First-principles data

* Sc3InN4 in C2/m: revPBE computed smallest direct gap 1.474 eV
* ordered Ga<sub>0.25</sub>Al<sub>0.75</sub>P<sub>0.75</sub>As<sub>0.25</sub> in Cm, no. 8, (001)-plane biaxial strain: +2%: PBEsol+D3(BJ) computed smallest direct gap 1.456 eV
* YScAlN<sub>3</sub> in P3m1, no. 156: B3LYP computed smallest direct gap 3.037 eV
* I-gold(I) bromide: PBEsol+D3(BJ) computed smallest direct gap 1.101 eV
* YScGa<sub>4</sub>N<sub>6</sub> in Cm, no. 8, +1.6% biaxial strain parallel to (100), zero out-of-plane strain: B3LYP computed smallest direct gap 4.189 eV
* Cs<sub>2</sub>AgAlF<sub>6</sub> in Fm-3m, no. 225: PBE computed smallest direct gap 3.522 eV
* Be<sub>2</sub>C (beryllium carbide) in Fm-3m, no. 225: PBEsol computed smallest direct gap 4.128 eV
* InAlS3 in Cm, -2% uniaxial strain along [010]: TASK computed smallest direct gap 2.771 eV
* ordered Cd<sub>0.5</sub>Zn<sub>0.5</sub>Te in P-4m2, no. 115: PBE computed smallest direct gap 0.725 eV
* ordered In<sub>0.5</sub>Ga<sub>0.5</sub>N in P3m1, no. 156, (0001)-plane biaxial strain: +3%: HSE06@PBE computed smallest direct gap 1.208 eV [measured: In0.5Ga0.5N (alloy, wurtzite, P63mc): band gap 1.75 eV (film, 295 K, optical absorption)]
* rocksalt barium telluride: WC computed smallest direct gap 1.819 eV
* InAlAsSb in R3m, on the lattice of GaAlAsSb: PBE computed smallest direct gap 0.338 eV
* ordered Ga<sub>0.5</sub>Al<sub>1.5</sub>O<sub>3</sub> in Cm, no. 8, sheared by +3.6% between the [100] and [010] axes: PBEsol computed smallest direct gap 3.838 eV [measured: Ga0.5Al1.5O3 (alloy, R-3c): band gap 7.88 eV (film, XPS energy-loss onset)]
* cubic SZO in Pm-3m, no. 221: HSEsol computed smallest direct gap 5.199 eV
* Al<sub>3</sub>As<sub>2</sub>Sb in I-4m2, no. 119, +0.75% [001] uniaxial strain: PBE computed smallest direct gap 1.076 eV
* ZnPb<sub>2</sub>O<sub>3</sub>, atomically thin sheet, lattice fixed to that of ZnSn<sub>2</sub>O<sub>3</sub>: HSE06 computed smallest direct gap 3.139 eV